Calculated properties

When orthorhombic Cd3STe2 [Imm2, #44] (-3% biaxial strain in the (001) plane) is calculated with Stillinger-Weber (force field), the ΔE vs. the undeformed cell is 12.31 meV atom⁻¹ and the average in-plane stress (σxx + σyy)/2 (tensile > 0) is -2.187 GPa.

When RbAuI4O12 [C2] is calculated with DFT (PBEsol), the mean atomic volume is 16 Å³/atom. In experiments on it, the volume is 16.34 Å³/atom (293 K, diffraction).

We ran SevenNet-l3i5+D3(BJ) (machine-learned potential) on triclinic C22H18Cl2N2Pd [P-1, #2] and found that its mean atomic volume is 10 Å³/atom. Experimentally, C22H18Cl2N2Pd (P-1) has a volume of 11.11 Å³/atom (200 K, diffraction).

When tetragonal KNa2VSe4 [I-42m, #121] is calculated with DFT (PBEsol), the calculated energy gap is 0.8 eV.